Compound & Symmetry & Case & experiment & Functional & Remark & Result \\
\hline
ordered W$_{0.6}$Mo$_{0.4}$ & Fmmm, no. 69 & - & - & DFT (PBEsol) & - & volume 15.6 Å3/atom \\
HfTi$_2$VO$_8$ & Pm, no. 6 & +1.6% uniaxial strain along [100] & - & HSEsol & - & net spin moment 0.08 μB/atom \\
beta-Si$_3$N$_4$ & - & started as P63/m & formation enthalpy = -828 kJ/mol (powder, 298.15 K, fluorine combustion calorimetry) & DFT-LDA & - & ΔH$_f$ -1.40 eV/atom \\
tetragonal O$_6$Pb$_2$RuSn & P4/mmm & - & - & DFT (PBE) & doubtful & density of electronic states g(E) within roughly 0.2 eV on either side of the Fermi level 0.343 states/eV per atom; highest spin magnetic moment among all atomic sites 0.846 μ_B \\
In & Fm-3m, no. 225 & - & In (I4/mmm): band gap = 0 eV (a metal, no gap) & optB86b-vdW & - & computed energy gap 0.00 eV \\
Hf$_2$SnSiO$_8$ & Pmmm, no. 47 & - & - & PBE0@PBE & - & computed energy gap 4.64 eV \\
ordered Zr$_{0.25}$Ti$_{0.75}$Si & Pmmm, no. 47 & - & - & DFT (PBEsol) & - & volume 15.0 Å3/atom \\
KZn4As3 & P4/mmm, no. 123 & - & - & PET-OMAD-S (machine-learned potential) & - & G$_H$ 16.72 GPa; VRH Young's modulus 43.42 GPa; second-order elastic constant C$_{11}$ 90.20 GPa; second-order elastic constant C$_{12}$ 15.21 GPa; second-order elastic constant C$_{13}$ 18.46 GPa; second-order elastic constant C$_{33}$ 49.69 GPa \\
PtPd & Pm-3m, no. 221 & on the lattice of CoPd & - & DFT (PBEsol) & - & average nearest-neighbor distance 2.558 Å; avg. NN distance at the Pt site (8 neighbors) 2.558 Å \\
MnFeNi$_2$P$_2$ & Pmn2$_1$, no. 31 & - & - & r2SCAN meta-GGA & - & net spin moment 0.79 μB/atom \\
Bi$_2$Sb$_2$Se$_3$Te$_3$ & Cm, no. 8 & -1.5% biaxial strain in the (001) plane & - & PET-MAD-S 1.6+D3(BJ) (machine-learned potential) & - & volume 30.4 Å3/atom \\
Ti$_4$NiP & P4/mcc, no. 124 & +1.5% biaxial strain in the (100) plane & - & DFT (PBEsol) & - & density of electronic states g(E) within roughly 0.4 eV on either side of the Fermi level 1.036 states/eV per atom; elastic strain energy 3.833 meV/atom \\
NaAsNF & R3m, no. 160 & - & - & GW (G₀W₀@PBE) & - & computed direct band gap 2.982 eV \\
SrCu$_2$O$_3$ & Cmmm, no. 65 & - & - & PET-OMat-S (machine-learned potential) & - & volume 13.7 Å3/atom \\
Sr2HfMnO6 & P4/mmm & - & - & r2SCAN meta-GGA & not the ground state; doubtful & density of electronic states g(E) within roughly 0.2 eV on either side of the Fermi level 0.128 states/eV per atom; spin polarization near E$_F$ -11.25 % \\
GeSi$_3$C$_3$Sn & P3m1, no. 156 & - & - & DFT (PBEsol) & - & ΔH$_f$ 0.31 eV/atom \\
SrHfCu8Ge2 & Cmmm & -2.4% biaxial strain in the (010) plane & - & DFT (PBEsol) & doubtful & elastic strain energy 13.26 meV/atom \\
gamma-Zn$_3$P$_2$O$_8$ & - & -1% uniaxial strain along [010] & - & DFT (PBEsol) & - & longest Zn bond length in the first coordination shell 2.202 Å; mean lateral strain ε$_{lat}$ 0.312 % \\
NiPS$_3$ & C2/m, no. 12 & +3% uniaxial strain along [100] & unstrained NiPS3 (monoclinic layered honeycomb, C2/m): ordered moment = 1.05 μB (for Ni, quoted from earlier experiment) & DFT (PBE) & not the ground state & density of electronic states g(E) within roughly 0.2 eV on either side of the Fermi level 0.270 states/eV per atom; spin polarization near E$_F$ -4.78 %; highest spin magnetic moment among all atomic sites 1.216 μ_B \\
K$_3$NaCrCl$_6$ & R-3m, no. 166 & at 4 GPa & - & LAK & - & density of electronic states g(E) within roughly 0.4 eV on either side of the Fermi level 0.226 states/eV per atom; spin polarization near E$_F$ 100 %; highest spin magnetic moment among all atomic sites 3.750 μ_B \\
V$_4$CN$_3$ & Pmmm, no. 47 & - & - & GFN1-xTB (tight binding) & - & G$_H$ 83.16 GPa; VRH Young's modulus 216.2 GPa \\
calcite-type manganese carbonate & - & +1% [11-20] uniaxial strain & - & PET-OMat-S (machine-learned potential) & - & elastic strain energy 0.516 meV/atom; uniaxial tensile stress (negative in compression) 1.514 GPa \\
PbCaFeTaO$_6$ & F-43m, no. 216 & - & - & AM05+U & - & highest spin magnetic moment among all atomic sites 4.291 μ_B \\
InAl$_3$As$_2$N$_2$ & C2, no. 5 & - & - & PET-OMAD-S+D3(BJ) (machine-learned potential) & - & G$_H$ 52.57 GPa; VRH Young's modulus 136.9 GPa; Poisson's ratio (Voigt–Reuss–Hill average) 0.302; longitudinal sound velocity v$_l$ (polycrystalline) 6.226 km/s; polycrystalline shear wave velocity 3.318 km/s; θ$_D$ from elastic constants 435.8 K \\